DFT results

Calculations on VCoSi (space group F-43m) with PET-OMat-S (machine-learned potential) yield an atomic volume of 13.3 Å^3/atom. Experimentally, VCoSi (Pnma) has a volume of 12.23 Å³/atom (293 K, diffraction).
With r2SCAN+D3(BJ), we obtain for Cu2TeBr6 (space group R-3) (-1.2% uniaxial strain along [1-100]) an atomic volume of 27.8 Å^3/atom.
With GGA-PBEsol, we obtain for ScGeIO<sub>6</sub> (space group P312) an E<sub>f</sub> of -1.39 eV atom⁻¹.
With GGA-PBEsol, we obtain for W (space group Cccm) a density of states within about 0.2 eV of the Fermi energy of 0.971 states/eV per atom.
Calculations on Cs2NaSbSe4 (space group I-42m) with r2SCAN meta-GGA yield an electron band mass of 0.91 m_0.
With r2SCAN meta-GGA, we obtain for LaPtIn<sub>3</sub> (space group I4mm) ((001) biaxial strain, ε = +1%) a length of lattice vector a of 4.571 Å, a c of 11.90 Å, a mass per unit volume of 9.061 g cm⁻³, a mean nearest-neighbour (NN) spacing of 2.812 Å, a shortest bond length from In to its first coordination sphere of 2.602 Å and a maximum first-shell In–neighbour separation r<sub>max</sub> of 3.232 Å.
Calculations on Hg<sub>2</sub>SeTe (space group Pmc2<sub>1</sub>) with PET-OMat-S (machine-learned potential) yield an atomic volume of 33.8 Å^3/atom.
Calculations on NaKH<sub>2</sub> (space group R3m) with r2SCAN meta-GGA yield an ε<sub>s</sub> of 10.6.
With HSE03, we obtain for Nb<sub>2</sub>Ti<sub>2</sub>CN<sub>2</sub> (space group Imm2) a density of states within about 0.2 eV of the Fermi energy of 0.381 states/eV per atom.
Calculations on BiSbTe (space group C2/m) (at a pressure of 1 GPa) with rev-vdW-DF2 yield an atomic volume of 34.3 Å^3/atom.
With SevenNet-l3i5 (machine-learned potential), we obtain for Ta<sub>2</sub>CO (space group P-3m1) (remark: without LO-TO splitting) a top zone-centre optical mode of 607 1/cm.
With GGA-PBEsol, we obtain for Cd2HgSeTe2 (space group Cm) (+1.12% shear strain between [001] and [010]) (remark: doubtful: the gap is so narrow that the bands may be crossed or inverted) a theoretical minimum direct band gap of 0.044 eV.
Calculations on PdAu<sub>2</sub>In (space group I-4m2) with HSE06 hybrid DFT yield an atomic volume of 17.5 Å^3/atom.
With HISS, we obtain for TiNbRu<sub>3</sub>Ga (space group Amm2) a density of states within about 0.2 eV of the Fermi energy of 0.080 states/eV per atom.
With PET-OMAD-S (machine-learned potential), we obtain for Zr<sub>2</sub>ZnAl (space group Cmmm) an atomic volume of 18.3 Å^3/atom.
With SCAN, we obtain for NaBeAs (space group P-6m2) an E<sub>f</sub> of -0.50 eV atom⁻¹.
With r2SCAN+D3(BJ), we obtain for Br<sub>2</sub>ICl (space group C2/m) ((001) biaxial strain, ε = -1.5%) a strain-induced change in total energy of 0.825 meV per atom and a mean in-plane stress σ<sub>∥</sub> (positive = tensile) of -0.274 GPa.
With HSE06+D3(BJ), we obtain for ErHBr<sub>2</sub> (space group P6<sub>3</sub>/mmc) a density of states within about 0.2 eV of the Fermi energy of 0.966 states/eV per atom, a near-E<sub>F</sub> spin polarization of -99.54 % and a largest atomic spin magnetic moment of 2.929 Bohr magnetons.
With r2SCAN meta-GGA, we obtain for YHfSb (space group P4/nmm) a density of states within about 0.2 eV of the Fermi energy of 0.754 states/eV per atom, an isotropically averaged Drude plasma energy of 3.381 eV, an in-plane Drude plasma frequency of 3.867 eV, a c-axis Drude plasma frequency of 2.095 eV, a bulk resistivity × MFP, directional mean of 17.02 10⁻¹⁶ Ω m² and an ab-plane ρ × λ of 13.10 10⁻¹⁶ Ω m².
Calculations on MgTiN2 (space group Pmmn) with DFT-LDA yield a m<sub>h</sub>* (harmonic average over directions) of 0.467 m_0.
Calculations on Cu<sub>2</sub>Al<sub>2</sub>S<sub>3</sub>Te (space group C2) with DFT-LDA yield an E<sub>f</sub> of -0.77 eV atom⁻¹.
Calculations on AgSbAsF<sub>12</sub> (space group P1) with r2SCAN+D3(BJ) yield an atomic volume of 13.6 Å^3/atom.
With HSE06 hybrid DFT, we obtain for Na4H2O2BrCl (space group Pm) (remark: doubtful: it includes the strain energy of another functional's geometry) a mixing energy relative to Na<sub>2</sub>HOBr and Na<sub>2</sub>HOCl in the P21/m structure of 2.942 meV per atom.
With rVV10, we obtain for YHS<sub>2</sub> (space group Pmn2<sub>1</sub>) a m<sub>h</sub>* (harmonic average over directions) of 0.708 m_0, a modulus of rigidity (Hill average) of 17.82 GPa, a polycrystalline Young's modulus (Hill) of 44.73 GPa, a maximum zone-centre phonon frequency ω<sub>max</sub> of the modelled cell of 2529 1/cm and a Poisson's ratio (Hill) of 0.255.